Mn4Ti6ZrHf (space group I4/mmm) / AM05 / V/N 14.9 Å³/atom
half-Heusler SnPtMn / r2SCAN+rVV10 / density of states N(E) averaged over approximately EF ± 0.4 eV 0.521 states/eV per atom / degree of spin polarisation around EF -18.33 % / largest local magnetic moment (spin contribution) 4.162 μ_B; vs measured: ordered moment = 3.52 μB (cubic half-Heusler, for Mn, 2 K, powder neutron diffraction)
PdRh5Y6 (space group Cmmm), neutral yttrium monovacancy (V_Y) (next to 2 Pd and 6 Rh), vs. pure elements, 36 atoms/cell / r2SCAN meta-GGA / E_form 3.09 eV
Ag3ScCa2 (space group P4/mmm) / r2SCAN+D3(BJ)-ATM / density of states N(E) averaged over approximately EF ± 0.4 eV 0.683 states/eV per atom
Be2PN3 (space group Cmc21), substitutional arsenic impurity at the phosphorus site (As_P), 1/6 substitution / r2SCAN meta-GGA / unit-cell edge length a 8.475 Å / unit-cell parameter b 4.896 Å / lattice parameter c 4.594 Å / average distance from the dopant site to its 4 nearest neighbors 1.775 Å / lattice volume change on a per-atom basis 1.675 %
GaNaK2As2, thin film exposing the (010) face, thickness ≈ 7 Å / DFT (PBEsol) / VBM depth below vacuum 2.26 eV
AlCu4Pt3 (space group R3m) / rMS-RPBEl / density of states N(E) averaged over approximately EF ± 0.4 eV 0.556 states/eV per atom
SnRhLu (space group P31m), substitutional copper impurity at the rhodium site (Cu_Rh) (next to 6 Lu and 3 Sn), 1/9 substitution / r2SCAN meta-GGA / density of states N(E) averaged over approximately EF ± 0.4 eV 0.443 states/eV per atom
InPd3 (0001) surface (space group P63/mmc), 9.1 Å slab / HSE06 hybrid DFT (remark: doubtful) / density of states N(E) averaged over approximately EF ± 0.2 eV 0.444 states/eV per atom
Hf3Se2 (space group I4/mmm), 2D sheet, 2-layer stack / optB88-vdW / density of states N(E) averaged over approximately EF ± 0.2 eV 0.317 states/eV per atom
Ti2NbSi2C5 (space group P3m1), substitutional germanium impurity at the carbon site (Ge_C) (next to 3 Si and 1 Ti), 1/15 substitution / r2SCAN meta-GGA / ΔE_sub 1.60 eV
SnGe2 (1 0 0) surface (space group C2/m), H-capped slab of thickness 6.3 Å / r2SCAN meta-GGA / z_max − z_min of the non-H nuclei in the slab 4.092 Å / smallest separation between two non-hydrogen atoms 2.442 Å
Ni3PdGeSi (11-20) surface (space group P3m1), 4.0 Å slab / r2SCAN+rVV10 / density of states N(E) averaged over approximately EF ± 0.2 eV 0.950 states/eV per atom
V2W2S5Se3 (space group P3m1) / rVV10 / C13 13.19 GPa / C33 52.90 GPa / C44 10.67 GPa / largest local magnetic moment (spin contribution) 0.826 μ_B / ν (Hill average) 0.257
La4N2Se3 (space group C2/c) / HSE12 / calculated widest band gap in the vicinity of the Fermi level 2.670 eV / calculated HOMO-LUMO gap 2.670 eV
InAl2As3 (space group Pmn21), Pb substituting for In, 1 in 4 / r2SCAN meta-GGA (remark: doubtful) / ΔE_sub 1.47 eV
TiNi2Cu (space group P4/mmm), (110) surface, 10.7 Å film / DFT-LDA (remark: doubtful: it includes the strain energy of another functional's geometry) / surface energy per unit area 2.03 J/m2
SnGaZnSb3 (space group Imm2), neutral antimony monovacancy (V_Sb) (next to 2 Sn and 2 Zn), vs. pure elements, 30 atoms/cell / HSE06 hybrid DFT (remark: doubtful: it includes the strain energy of another functional's geometry) / E_form 1.28 eV
InZnLa (space group P63mc), substitutional lead impurity at the indium site (Pb_In), 1/8 substitution / DFT-LDA / density of states N(E) averaged over approximately EF ± 0.4 eV 0.416 states/eV per atom
Ga3Ni9BC2 (space group P-3m1) / r2SCAN meta-GGA / formation enthalpy -0.12 eV atom⁻¹
GaZn2Co2 (1 0 0) surface (space group P4/mbm), 11.8 Å slab / DFT (PBEsol) / net magnetic moment μ 0.13 Bohr magnetons per atom
AlGa2ZnBa (space group I-4m2), neutral interstitial oxygen (O_i), vs. pure elements, 25 atoms/cell / DFT (PBEsol) / E_form -2.96 eV
Hf3NbCN2 (space group I4mm), (100) surface, 4.5 Å film / r2SCAN+SOC (remark: doubtful: it includes the strain energy of another functional's geometry) / surface energy per unit area 1.71 J/m2
Zr4Ru (space group I4/m), (101) surface, 12.1 Å film / HSE06 hybrid DFT (remark: doubtful: it includes the strain energy of another functional's geometry) / surface energy per unit area 2.01 J/m2